Task: estimate the PBEsol result for Sn3S2Se in P-3m1 (-0.5% uniaxial strain along [11-20]).
Answer: cell volume per atom 24.5 A^3/atom

Q: What does PBEsol give for Sn3GeSi2N8 in Pm (+2.4% biaxial strain in the (001) plane)?
A: The cell volume per atom is 13.8 A^3/atom.

Experiment gives BrF3 (Cmc21) a volume of 16.07 Å³/atom (diffraction).
Task: estimate the r2SCAN+rVV10 result for BrF3 in Cmc21 (remark: doubtful: it relaxed to a cell whose proportions differ from the given one's by over 8%).
Answer: cell volume per atom 14.6 A^3/atom

Experiment gives SiO2 (rutile (stishovite), P42/mnm) a highest zone-centre phonon of 967 cm⁻¹ (Raman scattering).
Q: What does SevenNet-l3i5+D3(BJ) (machine-learned potential) give for orthorhombic tridymite (silica) in C2221 (remark: without LO-TO splitting)?
A: The highest Γ-point phonon frequency is 1217 cm⁻¹.

Task: estimate the MS2 result for Ge3Si3TaW2 in I4mm.
Answer: DOS within ~0.2 eV of EF 0.232 states/eV per atom

Q: What does GW (G0W0 from PBE) give for Mg3S2Se in P-3m1?
A: The calculated minimum direct band gap is 4.292 eV.

Q: What does r2SCAN give for copper in Fm-3m (+1.6% biaxial strain parallel to (001), zero out-of-plane strain)?
A: The DOS within ~0.2 eV of EF is 0.296 states/eV per atom and the avg. Fermi velocity vF is 11.31 10⁵ m/s.

Q: What does PBE give for Co2GeLaSi in I4mm (biaxial ε∥ = -1.5%, (110) plane)?
A: The relative change in the (110) interplanar spacing is 1.224 %.

Task: estimate the PBE result for Fe2Ni3Pd2Ru in Pmm2 (biaxial ε∥ = -1.5%, (010) plane).
Answer: cell parameter a 3.672 angstrom, lattice constant b 3.867 angstrom, unit cell dimension c 7.095 angstrom, theoretical density 9.916 g cm⁻³, average nearest-neighbor distance 2.495 angstrom and shortest center-to-vertex distance in the Ni coordination polyhedron 2.435 angstrom

Q: What does PBEsol give for ordered Cs0.75Rb1.25O in R3m?
A: The formation energy from the elements is -1.02 eV per atom.

Q: What does PBE give for C5HfTi3W in R3m?
A: The formation energy from the elements is -0.73 eV per atom.

Task: estimate the PBE result for an ultrathin sheet of ordered Hf0.4Zr0.6S2 (-2.4% in-plane biaxial strain).
Answer: lowest ω_opt(Γ) (< 0 if imaginary) 23.54 cm⁻¹

Task: estimate the rigid-ion Morse (force field) result for Ba2O6SnTi in P4mm (+4.5% [001]/[100] shear strain) (remark: doubtful).
Answer: E_strained − E_unstrained 9.479 meV per atom and τ 5.034 GPa

Task: estimate the PBEsol result for TiSi3C4 in P3m1.
Answer: formation energy from the elements -0.17 eV per atom

Task: estimate the rev-vdW-DF2 result for MoVTe2Se2 in P3m1 (+0.5% biaxial strain in the (0001) plane).
Answer: magnetization M 0.13 Bohr magnetons per atom

Task: estimate the MACE-MPA-0 (machine-learned potential) result for Al4As3In2Sb3 in Cm (remark: without LO-TO splitting).
Answer: highest Γ-point phonon frequency 319 cm⁻¹

Task: estimate the PBEsol result for Cs4FP in Pmn21 (+4.5% biaxial strain parallel to (001), zero out-of-plane strain).
Answer: DOS within ~0.4 eV of EF 0.333 states/eV per atom, E_strained − E_unstrained 14.74 meV per atom and average of the two in-plane principal stresses (tension taken as positive) 1.131 GPa

Task: estimate the PBE result for Cr3N4Zr in Cmmm.
Answer: maximum atom-resolved spin moment 2.679 μB

In the lab, Fe0.5Co0.5 (alloy) shows an ordered moment of 2.9 μB (for Fe, neutron diffraction).
Q: What does LDA give for CoFe in Cmmm?
A: The DOS within ~0.2 eV of EF is 0.963 states/eV per atom, the avg. Fermi velocity vF is 3.417 10⁵ m/s, the spin polarization ratio near the Fermi energy is -64.30 % and the maximum atom-resolved spin moment is 2.543 μB.

Task: estimate the LDA result for ordered W0.25Mo0.75N in P3m1 (biaxial ε∥ = -1.6%, (0001) plane).
Answer: DOS within ~0.4 eV of EF 0.377 states/eV per atom, E_strained − E_unstrained 12.68 meV per atom and average of the two in-plane principal stresses (tension taken as positive) -13.42 GPa

Task: estimate the PBE result for InN3ScY in P3m1 (+3% biaxial strain parallel to (0001), zero out-of-plane strain).
Answer: average nearest-neighbor distance 2.376 angstrom, shortest center-to-vertex distance in the In coordination polyhedron 2.397 angstrom and longest In–neighbour distance in the first coordination sphere 2.446 angstrom

Task: estimate the LAK result for C4NbTiW2 in Pmm2 (under 5 GPa).
Answer: DOS within ~0.2 eV of EF 0.507 states/eV per atom

Task: estimate the PBEsol result for B2 cesium iodide (under 8 GPa) (remark: doubtful).
Answer: directional harmonic mean hole mass ⟨1/mh*⟩⁻¹ 0.574 m_0

Task: estimate the LDA result for CaO6SnSrTi in I-4 (remark: doubtful).
Answer: directional harmonic mean hole mass ⟨1/mh*⟩⁻¹ 2.275 m_0

Task: estimate the PBEsol result for Zn4SeS3 in P-43m.
Answer: lowest ω_opt(Γ) (< 0 if imaginary) 83.59 cm⁻¹, average electronic part of the relative permittivity 6.379, orientationally averaged refractive index in the long-wavelength limit 2.526 and signed birefringence (nε − nω) 0.000

In the lab, TiO2 (P21/c) at ambient pressure shows a volume of 8.68 Å³/atom (diffraction).
Task: estimate the PET-MAD-S 1.6 (machine-learned potential) result for baddeleyite-type TiO2 in P21/c (at 8 GPa).
Answer: cell volume per atom 9.3 A^3/atom

Task: estimate the HSEsol result for CdI4Pb in P3m1 (biaxial ε∥ = +2.4%, (0001) plane) (remark: doubtful: the step to a band edge, which was taken from another method's bands, may not hold here).
Answer: calculated VBM–CBM gap 2.78 eV

Measurements on BaSnO3 (Pm-3m) find a longitudinal speed of sound of 6373 m/s (cubic, ceramic, about 95% dense, ultrasonic pulse-echo), a transverse speed of sound of 3333 m/s (cubic perovskite) and a Debye temperature of 522 K (cubic, ceramic, from elastic constants, about 95% dense, ultrasonic pulse-echo).
Task: estimate the LDA result for cubic barium stannate.
Answer: polycrystalline longitudinal sound velocity 6.425 km s⁻¹, transverse elastic wave velocity in the polycrystal 3.760 km s⁻¹ and Debye temperature from elastic constants 517.7 K

Task: estimate the LDA result for ordered In0.5Ga0.25Al0.25As in Pmm2 (+3.6% [100]/[001] shear strain).
Answer: E_strained − E_unstrained 4.466 meV per atom and τ 1.607 GPa

Task: estimate the PET-OMat-S (machine-learned potential) result for Al2In3N7Sc2 in R3m (+1.5% strain applied along the [0001] axis).
Answer: cell volume per atom 11.4 A^3/atom

Task: estimate the r2SCAN result for In2N5Sc2Y in I4/mmm.
Answer: calculated VBM–CBM gap 0.95 eV

Q: What does r2SCAN give for ordered Hf0.5Zr0.5N in P-3m1 (+1.5% strain along [11-20], no Poisson relaxation)?
A: The DOS within ~0.2 eV of EF is 0.257 states/eV per atom, the E_strained − E_unstrained is 4.097 meV per atom and the σ (uniaxial, tension positive) is 7.681 GPa.